First-principles data

TiPt2PdSi4 (space group Pm, #6), -1.5% equibiaxial strain in (001); LDA; near-Fermi-level density of states (DOS, window half-width ≈ 0.2 eV): 0.581 states/eV per atom; total energy per atom referenced to zero strain: 5.405 meV/atom; direction-averaged in-plane stress σip (positive for tension): -3.991 GPa
CoPt2Ni (space group Pmmm, #47), -4.5% equibiaxial strain in (001); AM05; near-Fermi-level density of states (DOS, window half-width ≈ 0.2 eV): 1.308 states/eV per atom; average Fermi velocity: 2.968 10⁵ m/s; degree of spin polarisation around EF: -31.17 %; maximum atom-resolved spin moment: 1.707 Bohr magnetons
Zn4ZrP2As2 (space group P4/mmm); MACE-MPA-0 (machine-learned potential); bulk modulus B0: 78 GPa
ordered Hf0.4Zr0.2Ti0.4N (space group Cm, #8); PBE; minimum distance from N to its nearest neighbors: 2.161 Å; longest center-to-vertex distance in the N coordination polyhedron: 2.297 Å
ordered Sn0.5Ge0.5 (space group P2/c, #13); PBEsol; near-Fermi-level density of states (DOS, window half-width ≈ 0.2 eV): 0.416 states/eV per atom; average Fermi velocity: 10.77 10⁵ m/s
SiGeO4 (space group Cmmm), on the lattice of SiSnO4; HSE03; computed band gap: 2.7 eV
zinc-blende Si0.5Ge0.5, +1.2% equibiaxial strain in (110); PBEsol; total energy per atom referenced to zero strain: 3.450 meV/atom; direction-averaged in-plane stress σip (positive for tension): 2.177 GPa
NbP (space group I41md); WC; bulk modulus B0: 202 GPa [measured: bulk modulus 207 GPa (synchrotron XRD in a diamond anvil cell)]
Mg2CdZnO4 (space group P3m1); MACE-MPA-0 (machine-learned potential) (remark: without LO-TO splitting); top zone-centre optical mode: 567 cm^-1
ordered Ge0.5Si2Sn0.5C2 (space group P3m1, #156), +1% equibiaxial strain in (10-10); PBEsol; near-Fermi-level density of states (DOS, window half-width ≈ 0.2 eV): 0.194 states/eV per atom; total energy per atom referenced to zero strain: 2.633 meV/atom; direction-averaged in-plane stress σip (positive for tension): 3.191 GPa
LiY6Ag (space group P-6m2, #187); PBE; V/N: 29 Å³ per atom
arsenic telluride (space group C2/m, #12); PBE+D3(BJ); density: 6.501 g/cm³; mean distance to the closest neighbouring atom: 2.745 Å; unit cell dimension a: 14.02 Å; length of lattice vector b: 4.026 Å; cell length c: 9.701 Å; ∠(a, c) of the conventional cell: 96.31 deg [measured: density 6.25 g/cm³ (monoclinic), a = 14.337, b = 4.015, c = 9.887 Å (powder diffraction, on the paper's own axes)]